{"compound": "La3Bi5O12", "space_group": "P-1", "method": "r2SCAN+U", "formation energy [eV atom⁻¹]": -2.28}
{"compound": "Na5WSbSe8", "space_group": "P-4", "system": "(001) surface", "method": "r2SCAN+rVV10", "remark": "may be polar", "γ_surf [J/m²]": 0.37}
{"compound": "hexagonal Hf₂W₃C₅", "space_group": "P6₃/mmc", "system": "dilute Cu impurity", "method": "r2SCAN meta-GGA", "dilute heat of solution of Cu [eV]": 3.84, "Cu solution enthalpy at saturation [eV]": 3.84, "Cu-induced volume change per dopant atom [Å³]": -3.1, "solution enthalpy difference (at saturation minus from the element) [eV]": 0.00}
{"compound": "Y5Ge3C", "space_group": "P63/mcm", "system": "(0001) surface, another cut", "method": "r2SCAN meta-GGA", "γ_surf [J/m²]": 1.32}
{"compound": "MgAl2O4 spinel", "space_group": "Fd-3m", "method": "DD-RSH-CAM", "computed E_gap [eV]": 9.32}
{"compound": "Rh6InAl4Sn", "space_group": "Immm", "method": "r2SCAN meta-GGA", "computed E_gap [eV]": 0.00}
{"compound": "tetragonal MnTe", "space_group": "P4/nmm", "system": "(001) facet", "method": "r2SCAN+rVV10", "VBM depth below vacuum [eV]": 5.41, "expt.": "MnTe (P63mc): ionisation energy 5 eV (film, UPS work function plus XPS valence-band maximum)"}
{"compound": "triclinic Ag₁₆Hg₇PdGe₈S₃₂", "space_group": "P1", "method": "r2SCANh", "formation energy [eV atom⁻¹]": -0.32}